aluminum phosphide (space group P63cm)
functional: r²SCAN
ε_∞ (r2SCAN): 5.23
measured: AlP (F-43m): electronic permittivity 7.54

MgAl2Ta2WN6 (space group Cmcm)
functional: r²SCAN
ε_∞ (r2SCAN): 10.27

Ba2P7Br (space group P21/m)
functional: r²SCAN
ε_∞ (r2SCAN): 6.03

CaSbBO5 (space group C2/c)
functional: r²SCAN
ε_∞ (r2SCAN): 3.54

Ba9Zr8TeO27 (space group Cm)
functional: r²SCAN
ε_∞ (r2SCAN): 4.60

Li4Cu2AsP (space group Pmn21)
functional: r²SCAN
ε_∞ (r2SCAN): 8.45

lithium thiogallate (space group Pna21)
functional: r²SCAN
ε_∞ (r2SCAN): 4.54

CsCu3Ge4Si3S12 (space group P-43n)
functional: r²SCAN
ε_∞ (r2SCAN): 6.62

BaZn3(NH2)3ClF4 (space group P1)
functional: r²SCAN
ε_∞ (r2SCAN): 2.50

calcium tin telluride (CaSnTe2) (space group P4/mmm)
functional: r²SCAN
ε_∞ (r2SCAN): 22.27

BaSi(BO3)2 (space group R-3c)
functional: r²SCAN
ε_∞ (r2SCAN): 3.00

MgZn4Te5 (space group I-4)
functional: r²SCAN
ε_∞ (r2SCAN): 7.13